Calculated properties

| Compound | Symmetry | experimental value | Theory | Mean atomic volume [Å^3/atom] |
|---|---|---|---|---|
| 312 MAX phase Hf₃SnC₂ | - | - | DFT (r2SCAN) | 15.7 |
| Zr₅Ge₃Si | P6₃/mcm | - | DFT (r2SCAN) | 18.9 |
| Fe₆CoIr | P4/mmm | - | DFT (r2SCAN) | 12.1 |
| PtAgSn2 | P-3m1 | - | DFT (r2SCAN) | 21.8 |
| La₂Fe₂₅P₁₂ | Pbam | volume 12.48 Å³/atom (diffraction) | DFT (r2SCAN) | 12.5 |
| CsRb3Zn2H8 | P-3m1 | - | DFT (r2SCAN) | 21.5 |
| KCaSbS₄ | P2₁/m | - | r²SCAN+rVV10 | 27.3 |
| YRh4Zn3 | P4/mmm | - | DFT (r2SCAN) | 14.8 |